LaCu4P3 (P4/nmm): calculated and measured properties

### Volume
| source | value | notes |
|---|---|---|
| DFT (r2SCAN) | 15.37 Å³/atom | calculated |
| measured | 15.40 Å³/atom | 90 K, diffraction |